Calculated properties

Within r2SCANh, HgMg2S3 (Fdd2, orthorhombic) is found to have a mean atomic volume of 24 Å^3/atom. double perovskite Ca2FeO6Re was studied in r²SCAN, where its mean atomic volume equals 11 Å^3/atom. Na2Sc3Te6 (C2/m, monoclinic) (no spin) was studied in r2SCAN+rVV10, where its mean atomic volume equals 30 Å^3/atom. Within r2SCAN+rVV10, Ca2PdZn (R3m, rhombohedral) is found to have a mean atomic volume of 28 Å^3/atom. Within r²SCAN, Bi2La2Rh3 (I213, cubic) is found to have a mean atomic volume of 25 Å^3/atom. Within r²SCAN, Fe3GeZr2 (P63/mmc, hexagonal) is found to have a mean atomic volume of 15 Å^3/atom. Within r²SCAN, MgGeP2 (P-4m2) (no spin) is found to have a mean atomic volume of 22 Å^3/atom. Within r²SCAN, Zn4SeS3 (P-43m) is found to have a mean atomic volume of 20 Å^3/atom. Within r²SCAN, GeTi (Pnma, orthorhombic) is found to have a mean atomic volume of 16 Å^3/atom. α-ZnP2 (P43212) was studied in r²SCAN, where its mean atomic volume equals 20 Å^3/atom. Experimentally, ZnP2 (P43212) has a volume of 19.82 Å³/atom (diffraction). Within r²SCAN, Al2Cu4Ti3 (P-3m1, trigonal) (no spin) is found to have a mean atomic volume of 14 Å^3/atom. Within r2SCAN+rVV10, Cd3Se2Te (Cc, monoclinic) is found to have a mean atomic volume of 30 Å^3/atom.